Simulation summary

r2SCAN+rVV10 run on ZnTiN2 (Pm) finished: bulk modulus = 166 GPa
r2SCAN run on WTc2Si (Fm-3m), interstitial H finished: binding energy of one added H atom = -1.18 eV, volume that one added H atom takes up = 3.0 Å³
r2SCAN run on garnet-type In2Ca3Si3O12 finished: energy of formation = -2.94 eV per atom
r2SCAN run on Ga2Zn7 (P-31m), (11-20) face finished: surface energy = 0.47 J/m²
r2SCAN run on Pb5In10Zr3Sc2 (F222) finished: density = 8.86 g/cm³, energy above competing phases = 100 meV/atom, cohesive energy = 3.38 eV/atom, states at Fermi level = 0.38 per eV per atom
the study of a defect (r2SCAN, against HSE06's band edges) run on wolframite-type MgWO4 (P2/c), interstitial Cl finished: defect's formation energy in mid-gap, under the growth that favours it = 5.56 eV, mid-gap cost of interstitial Cl from its element = 4.36 eV
r2SCANh run on TiAl6NiO12 (R-3) (remark: the magnetic order is undecided) finished: largest atomic moment = 1.67 μB, magnetisation = 0.00 T, lead of parallel spins over the best other order = -1 meV per magnetic atom
r2SCAN run on InAuSe2 (R-3m) finished: net moment = 0.00 μB per atom
r2SCAN run on KTa(BO3)2 (Pa-3), (100) surface finished: ionization potential = 5.89 eV
r2SCAN+rVV10 run on cubic perovskite MgCsCl3 finished: volume = 25.5 Å³ per atom
r2SCAN+rVV10 run on ordered Mg0.5Zn8.5P2Se2S4 (P-42m) finished: energy of formation = -0.73 eV per atom
HSE06 run on ZrMgY2O6 (P21/c) finished: computed least direct gap = 6.46 eV, density = 5.31 g/cm³, energy above competing phases = 60 meV/atom
PBEsol run on VTaC2 (R-3m) finished: net moment = 0.00 μB per atom
r2SCAN run on ThAl4C4 (P4/n), elements: metals finished: energy of the cheapest swap of two unlike atoms = 5.23 eV
HSE06 run on ordered In0.875Al0.125As (P3m1) finished: computed band gap = 0.73 eV
r2SCANh run on BeGeP2 (I-42d) finished: energy of formation = -0.35 eV per atom
r2SCAN run on Ca2Sr2Ba2H7Cl4F (Pccm) finished: energy of formation = -1.71 eV per atom
r2SCAN run on Tb(SH)3 (P63/m), (10-10) surface (remark: 4f levels left out) finished: ionization potential = 5.96 eV
r2SCAN+rVV10 run on BaScPt3 (P-3m1) finished: bulk modulus = 105 GPa
HSE06 run on NaBr (F-43m) finished: computed band gap = 5.44 eV [lab value: NaBr (Fm-3m): band gap 7.1 eV]
r2SCAN run on W16C16H (Fmm2), no spin finished: volume = 10.2 Å³ per atom
r2SCAN+rVV10 run on SrBaNF (R3m) finished: density = 5.24 g/cm³, energy above competing phases = 5 meV/atom, cohesive energy = 4.54 eV/atom
r2SCAN run on Lu2Bi2Hf3O12 (P-1), (10-2) surface finished: surface energy = 0.66 J/m²
r2SCAN+rVV10 run on ordered Mg0.5Cd0.5BeS2 (Pc) finished: energy of formation = -1.20 eV per atom